{"compound": "PVO4", "space_group": "I-4", "system": "(100) surface, 10.5 Å film", "method": "DFT-PBE", "theoretical VBM–CBM gap [eV]": 0.47}
{"compound": "monoclinic ordered AlP0.25As0.5Sb0.25", "space_group": "No. 8", "system": "(010) surface plane, slab thickness = 6.1 Å", "method": "DFT-HSE06", "remark": "doubtful: the step to a band edge, which was taken from another method's bands, may not hold here", "theoretical VBM–CBM gap [eV]": 0.76}
{"compound": "orthorhombic CdAs", "space_group": "No. 61", "method": "PBEsol+D3(BJ)", "remark": "doubtful: the gap is so narrow that the bands may be crossed or inverted", "theoretical VBM–CBM gap [eV]": 0.10}
{"compound": "NaSbO2", "space_group": "C2/c", "system": "(001) surface, 6.6 Å film", "method": "TPSS", "theoretical VBM–CBM gap [eV]": 1.76}
{"compound": "cubic indium monotelluride (InTe)", "space_group": "No. 225", "lab value": "InTe (tetragonal TlSe-type, I4/mcm): band gap = 0.4 eV (77 K, scanning tunnelling spectroscopy)", "method": "revPBE+D3(BJ)", "theoretical VBM–CBM gap [eV]": 0.00}
{"compound": "orthorhombic ordered GeS0.5Se0.5", "space_group": "No. 26", "lab value": "GeS0.5Se0.5 (alloy, Pnma): band gap = 1.28 eV (optical absorption)", "method": "rev-vdW-DF2", "theoretical VBM–CBM gap [eV]": 0.91}
{"compound": "4H-CdI2", "space_group": "P63mc", "system": "sheet, 3 layers", "lab value": "bulk CdI2 (P63mc): band gap = 3.47 eV (an indirect gap, at an unstated temperature, from the absorption edge)", "method": "PBE+D3(BJ)", "theoretical VBM–CBM gap [eV]": 2.25}
{"compound": "moncheite (platinum ditelluride)", "system": "(10-10) surface plane, slab thickness = 3.5 Å", "lab value": "PtTe2 (layered 1T, P-3m1): band gap = 0.5 eV (monolayer, scanning tunneling spectroscopy)", "method": "DFT-PBE", "theoretical VBM–CBM gap [eV]": 0.41}